DFT results

rev-vdW-DF2 predicts that intermetallic ReRuIr4 in P2/m, monoclinic has an average DOS within approximately ±0.2 eV of the Fermi level of 0.775 states/eV per atom.
hybrid DFT (HSE06) gives MgY2 in I4/mmm (on the lattice of MgLa2) a C13 of 16.54 GPa, a C33 of 44.86 GPa, a C44 of 36.83 GPa, a Poisson's ratio (Hill) of 0.133, a polycrystalline longitudinal elastic wave velocity v_l of 4.210 km s⁻¹ and a polycrystalline transverse sound velocity of 2.740 km s⁻¹.
DFT (r2SCAN) predicts that La4GeAsSe2 in P2/m, monoclinic has a volume of 29.6 Å^3/atom.
Experiment gives HfVF6 (Fm-3m) a volume of 16.25 Å³/atom (diffraction). PET-OMat-S (machine-learned potential) gives HfVF6 in Fm-3m a volume of 17.5 Å^3/atom.
DFT (r2SCAN) gives NaLiRaSnSe4 in I-4, tetragonal a median optical transition energy E_med of 5.733 eV.
DFT (PBEsol) gives CaMg2CdSe4 (calcium magnesium cadmium selenide) in Fmmm, orthorhombic (remark: doubtful: it relaxed to a cell whose proportions differ from the given one's by over 8%) a volume of 22.3 Å^3/atom.
hybrid DFT (HSE06) gives Mg3Ga2O6 (magnesium gallium oxide) in R3m, rhombohedral a volume of 11.0 Å^3/atom.
HSE06+D3 predicts that P4SO7 in P-1, triclinic has an a of 6.859 angstrom, a unit cell dimension b of 7.155 angstrom, a c-axis lattice parameter of 8.106 angstrom, a crystallographic density D_x of 2.318 g/cm^3 and a mean nearest-neighbour distance of 1.596 angstrom.
MACE-MPA-0 (machine-learned potential) gives Hf4IrRhCo2 in Amm2 an arithmetic mean of the Voigt and Reuss shear moduli of 49.45 GPa, a Hill-averaged Young's modulus of 134.8 GPa, a Poisson's ratio (Hill) of 0.363, a polycrystalline longitudinal elastic wave velocity v_l of 4.096 km s⁻¹, a polycrystalline transverse sound velocity of 1.901 km s⁻¹ and a Debye temperature (elastic) of 247.4 K.
rev-vdW-DF2 gives In2ZrCl6 (indium zirconium chloride) in P-31m, trigonal (under an applied pressure of 3 GPa) a volume of 27.1 Å^3/atom.
DFT (r2SCAN) predicts that intermetallic La3Cu4Ga4 in I-43m, cubic has a formation energy from the elements of -0.46 eV per atom.
DFT (r2SCAN) gives V5MoSi2 (vanadium molybdenum silicide) in P-4m2, tetragonal an average DOS within approximately ±0.2 eV of the Fermi level of 1.170 states/eV per atom.